Computed values

- monoclinic CuHgTlTe₃ (Cm): PBEsol (remark: without LO-TO splitting) ω_max(Γ) 180 cm-1
- GaAl5P6 (P31m), +1% uniaxial strain along [11-20]: PBEsol energy difference ΔE with respect to the unstrained lattice 0.773 meV per atom, σ_uniaxial (tensile > 0) 1.251 GPa
- tetragonal HfZr₂Ag₃ (I4/mmm): PBEsol E_form -0.05 eV atom⁻¹
- Ti2TaAl3 (Cmmm), -3.6% uniaxial strain along [100]: SOGGA11 reflectivity R(λ = 589 nm) 51.33 %, n(589 nm) 3.106, extinction coefficient at 589 nm 2.944, n(193 nm) 1.440, extinction coefficient at 193 nm 2.904
- trigonal Sb₄TeSe₃Br₄ (P3m1): r²SCAN+D3(BJ) theoretical smallest valence-to-conduction band gap at the same k-point 1.087 eV
- Hf2CAs (P63/mmc), +1% biaxial strain in the (0001) plane: HISS electronic DOS in a window of about ±0.2 eV centered on the Fermi energy 0.331 states/eV per atom, energy difference ΔE with respect to the unstrained lattice 3.057 meV per atom, mean biaxial stress (tension positive) 3.234 GPa
- ZrS2, sheet: rev-vdW-DF2 mean in-plane stiffness (2D Young's modulus) 76.97 N/m
- orthorhombic Cu₃ClI₂ (Imm2): PBEsol average electron effective mass 0.16 m_0
- rhombohedral Sc₂GeAt₂ (R3̄m), -3% (0001) biaxial strain: r²SCAN+D3(BJ) strain component in the direction normal to (0001) 1.733 %
- tetragonal Li₁₀SiP₂Se₁₂ (P4₂mc), ε = +1% along [100], all other strain components zero: PBEsol energy difference ΔE with respect to the unstrained lattice 0.261 meV per atom, σ_uniaxial (tensile > 0) 0.384 GPa
- monoclinic Na₂ScBiSe₂S₂ (P2/m), +1% (001) biaxial strain: HSE06 lattice constant a 7.028 angstrom, lattice constant b 4.019 angstrom, cell parameter along the c axis 7.183 angstrom, mass density 4.537 g/cc, mean NN distance 2.765 angstrom, shortest Se–neighbor distance in the first coordination shell 2.754 angstrom
- CrAlF6 (P4/mmm), spins 120° spiral: HSE06 magnetic moment 0.00 μ_B/atom
- BaAgTeF (P4/nmm): SevenNet-l3i5 (machine-learned potential) polycrystalline shear modulus in the Voigt-Reuss-Hill approximation 13.67 GPa, Hill Young's modulus EH 36.61 GPa, elastic stiffness constant C11 69.33 GPa, elastic stiffness constant C12 22.93 GPa, elastic stiffness constant C13 29.77 GPa, elastic stiffness constant C33 43.43 GPa
- CuNbO3 (P21/c): HSE06 photon energy at which the absorption coefficient reaches 10 μm⁻¹ 2.299 eV, reflectivity R(λ = 589 nm) 28.98 %, n(589 nm) 3.329, extinction coefficient at 589 nm 0.095, n(193 nm) 2.595, extinction coefficient at 193 nm 1.145
- monoclinic Pd₄CoIr₇ (C2): PBEsol average nearest-neighbor distance at the 12-coordinate Pd site 2.706 angstrom
- triclinic Y₆PbGe₃Si₄ (P1): HSE06 electronic DOS in a window of about ±0.4 eV centered on the Fermi energy 0.329 states/eV per atom
- tetragonal SrAg₂S₂ (I4₁/amd): vdW-DF-cx (remark: doubtful: it includes the strain energy of another functional's geometry) E_form -1.06 eV atom⁻¹
- monoclinic Hg₆S₄SeTe (Cm): PET-OMat-S (machine-learned potential) polycrystalline shear modulus in the Voigt-Reuss-Hill approximation 14.37 GPa, Hill Young's modulus EH 38.83 GPa, VRH Poisson's ratio 0.351, longitudinal sound speed in the polycrystalline material 2.927 km s⁻¹, S-wave velocity of the polycrystalline material 1.404 km s⁻¹, Debye temperature from elastic constants 152.6 K
- Sb3S4 (C2/m): vdW-DF-cx E_form -0.39 eV atom⁻¹
- monoclinic Ti₅Pd₂NiSi₈ (Pm), -1% (001) biaxial strain: PBEsol electronic DOS in a window of about ±0.4 eV centered on the Fermi energy 0.450 states/eV per atom, energy difference ΔE with respect to the unstrained lattice 2.328 meV per atom, mean biaxial stress (tension positive) -2.519 GPa
- rhombohedral VZrCN (R3m), -1% uniaxial strain parallel to [0001]: TPSS average volume per atom 10.6 Å3/atom
- hexagonal Ru₂B₃ (P6₃/mmc): HSE06 average volume per atom 9.2 Å3/atom; vs observed: volume 9.36 Å³/atom (diffraction)
- tetragonal Ti₂Cu₂WRu₃ (P4mm): PBEsol elastic stiffness constant C33 344.3 GPa, elastic stiffness constant C44 110.3 GPa, VRH Poisson's ratio 0.318, longitudinal sound speed in the polycrystalline material 5.685 km s⁻¹, S-wave velocity of the polycrystalline material 2.934 km s⁻¹, Debye temperature from elastic constants 409.2 K
- orthorhombic LaInHgS₃ (Cmcm): r2SCAN average electron effective mass 0.52 m_0
- Y2Ni3MnGe4 (P-4m2): MS-PBEl (remark: doubtful: it includes the strain energy of another functional's geometry) E_form -0.70 eV atom⁻¹
- tetragonal Cu₂CdSe₄ (I4₁/a): r2SCAN E_form -0.19 eV atom⁻¹
- orthorhombic NiZn₂O₄ (Imma): r2SCAN average volume per atom 10.2 Å3/atom
- monoclinic Al₂Ga₆P₂Sb₅As (Cm): r2SCAN average nearest-neighbor distance at the 4-coordinate Ga site 2.557 angstrom
- orthorhombic MnCoGe (Pnma): r2SCAN electronic DOS in a window of about ±0.4 eV centered on the Fermi energy 0.353 states/eV per atom, spin polarisation near the Fermi level -8.82 %, largest local magnetic moment (spin contribution) 3.436 μ_B; vs observed: ordered moment 3.54 μB (for Mn, 1.2 K, neutron powder diffraction)
- CsRbV2N4 (F-43m), -2.4% biaxial strain in the (001) plane: PET-OMat-S (machine-learned potential) energy difference ΔE with respect to the unstrained lattice 7.029 meV per atom, mean biaxial stress (tension positive) -2.592 GPa
- trigonal HfTaNbN₃ (P3m1): LDA (remark: doubtful: it includes the strain energy of another functional's geometry) E_form -1.87 eV atom⁻¹
- monoclinic NbAs₂ (C2/m), relaxed from C2/m: r2SCAN polycrystalline shear modulus in the Voigt-Reuss-Hill approximation 96.88 GPa, Hill Young's modulus EH 234.6 GPa, VRH Poisson's ratio 0.210, longitudinal sound speed in the polycrystalline material 5.981 km s⁻¹, S-wave velocity of the polycrystalline material 3.622 km s⁻¹, Debye temperature from elastic constants 453.1 K